Computed values

formula & symmetry & theory & remark & result & experiment \\
\hline
CuZnPdF6 & P-31c & DFT-HSE06 & - & high-frequency relative permittivity 2.68; index of refraction 1.64; optical anisotropy Δn 0.018; normal-incidence reflectance below the band gap 0.058; electronic polarizability 9.39 Å³ per formula unit & - \\
O4RhSb & I41md & DFT-r2SCAN & - & high-frequency relative permittivity 6.71; ionic dielectric constant 5.30; index of refraction 2.59; optical anisotropy Δn 0.221; normal-incidence reflectance below the band gap 0.196; electronic polarizability 10.5 Å³ per formula unit & - \\
ClCsO3U & P21/m & DFT-HSE06 & - & high-frequency relative permittivity 3.03; index of refraction 1.74; optical anisotropy Δn 0.178; normal-incidence reflectance below the band gap 0.073; electronic polarizability 13.4 Å³ per formula unit & - \\
As2Cd & I4122 & r2SCAN and r2SCAN+rVV10 & - & high-frequency relative permittivity 12.5; ionic dielectric constant 5.26; index of refraction 3.53; optical anisotropy Δn 0.322; normal-incidence reflectance below the band gap 0.312; electronic polarizability 14.1 Å³ per formula unit & electronic permittivity = 10 (high-frequency reflectivity), size of the birefringence = 0.36 (at 1300 nm, optically positive, infrared dispersion of the refractive indices) \\
Br2Mn & P-3m1 & r2SCAN+U+rVV10 and HSE06 & - & high-frequency relative permittivity 3.68; ionic dielectric constant 3.56; index of refraction 1.92; optical anisotropy Δn 0.154; normal-incidence reflectance below the band gap 0.099; electronic polarizability 9.07 Å³ per formula unit & - \\
Sr3AsN & Pnma & r2SCAN and r2SCAN+rVV10 & - & high-frequency relative permittivity 6.98; ionic dielectric constant 15.8; index of refraction 2.64; optical anisotropy Δn 0.036; normal-incidence reflectance below the band gap 0.203; electronic polarizability 20.7 Å³ per formula unit & - \\
paralaurionite (ClHOPb) & - & DFT-HSE06 & - & high-frequency relative permittivity 4.18; index of refraction 2.04; optical anisotropy Δn 0.151; normal-incidence reflectance below the band gap 0.118; electronic polarizability 8.47 Å³ per formula unit & - \\
Sc2Se3 & C2/m & DFT-r2SCAN & - & high-frequency relative permittivity 8.45; ionic dielectric constant 14.1; index of refraction 2.91; optical anisotropy Δn 0.113; normal-incidence reflectance below the band gap 0.238; electronic polarizability 20.6 Å³ per formula unit & - \\
Sr4Mn3O8Cl2 & I4/mmm & r2SCAN+U and HSE06 & - & high-frequency relative permittivity 4.70; ionic dielectric constant 13.7; index of refraction 2.17; optical anisotropy Δn 0.081; normal-incidence reflectance below the band gap 0.136; electronic polarizability 31.8 Å³ per formula unit & - \\
Ca2NiN2 & I4/mmm & DFT-HSE06 & - & high-frequency relative permittivity 5.86; index of refraction 2.42; optical anisotropy Δn 0.472; normal-incidence reflectance below the band gap 0.172; electronic polarizability 11.3 Å³ per formula unit & - \\
BaCuPd2F8 & P-1 & DFT-HSE06 & - & high-frequency relative permittivity 2.69; index of refraction 1.64; optical anisotropy Δn 0.133; normal-incidence reflectance below the band gap 0.059; electronic polarizability 15.3 Å³ per formula unit & - \\
Ga10O20PdSr3 & C2/m & DFT-r2SCAN & - & high-frequency relative permittivity 3.64; ionic dielectric constant 10.7; index of refraction 1.91; optical anisotropy Δn 0.098; normal-incidence reflectance below the band gap 0.098; electronic polarizability 49.2 Å³ per formula unit & - \\
Ba2CuZnO4 & P4/mmm & DFT-HSE06 & - & high-frequency relative permittivity 3.93; index of refraction 1.98; optical anisotropy Δn 0.026; normal-incidence reflectance below the band gap 0.109; electronic polarizability 16.5 Å³ per formula unit & - \\
Y3ONS2 & C2/m & DFT-HSE06 & - & high-frequency relative permittivity 5.21; index of refraction 2.28; optical anisotropy Δn 0.053; normal-incidence reflectance below the band gap 0.153; electronic polarizability 18.9 Å³ per formula unit & - \\
CaO3Sb & R3 & DFT-HSE06 & - & high-frequency relative permittivity 4.10; index of refraction 2.02; optical anisotropy Δn 0.187; normal-incidence reflectance below the band gap 0.115; electronic polarizability 8.45 Å³ per formula unit & - \\
Ga2O14P4Sr & P-1 & DFT-HSE06 & - & high-frequency relative permittivity 2.70; index of refraction 1.64; optical anisotropy Δn 0.026; normal-incidence reflectance below the band gap 0.059; electronic polarizability 21.5 Å³ per formula unit & - \\
NiSnZr half-Heusler & - & DFT-HSE06 & - & high-frequency relative permittivity 18.8; index of refraction 4.34; optical anisotropy Δn 0.000; normal-incidence reflectance below the band gap 0.391; electronic polarizability 11.7 Å³ per formula unit & - \\
GeO3Zn & C2/c & DFT-r2SCAN & - & high-frequency relative permittivity 3.73; ionic dielectric constant 6.89; index of refraction 1.93; optical anisotropy Δn 0.045; normal-incidence reflectance below the band gap 0.101; electronic polarizability 6.35 Å³ per formula unit & - \\
K3Nb3O13Si2 & P-62c & DFT-HSE06 & - & high-frequency relative permittivity 3.87; index of refraction 1.97; optical anisotropy Δn 0.171; normal-incidence reflectance below the band gap 0.106; electronic polarizability 32.9 Å³ per formula unit & - \\
Fe(C3H6O)2(SCN)2 & P-1 & r2SCAN+rVV10 and HSE06 & - & high-frequency relative permittivity 2.80; ionic dielectric constant 1.11; index of refraction 1.67; optical anisotropy Δn 0.296; normal-incidence reflectance below the band gap 0.064; electronic polarizability 26.6 Å³ per formula unit & - \\
8H-CSi & - & DFT-r2SCAN & - & high-frequency relative permittivity 6.59; ionic dielectric constant 3.31; index of refraction 2.57; optical anisotropy Δn 0.031; normal-incidence reflectance below the band gap 0.193; electronic polarizability 3.21 Å³ per formula unit & CSi (3C, F-43m): electronic permittivity = 6.52; CSi (8-layer polytype, P63mc): size of the birefringence = 0.0377 (doped, at 584 nm, interference fringes in a prism); CSi (α, P63mc): refractive index = 2.68 \\
BaNpO4(OH)·H2O & P-1 & DFT-r2SCAN & - & high-frequency relative permittivity 3.28; ionic dielectric constant 6.20; index of refraction 1.81; optical anisotropy Δn 0.101; normal-incidence reflectance below the band gap 0.083; electronic polarizability 14.9 Å³ per formula unit & - \\
CaGe2O7Ti & C2 & DFT-r2SCAN & - & high-frequency relative permittivity 3.89; index of refraction 1.97; optical anisotropy Δn 0.046; normal-incidence reflectance below the band gap 0.107; electronic polarizability 16.0 Å³ per formula unit; frequency of the highest polar LO mode 906 cm-1 & - \\
Ga2Ge2O7 & C2/m & DFT-r2SCAN & has imaginary modes & high-frequency relative permittivity 3.57; index of refraction 1.89; optical anisotropy Δn 0.053; normal-incidence reflectance below the band gap 0.095; electronic polarizability 13.6 Å³ per formula unit; frequency of the highest polar LO mode 1134 cm-1 & - \\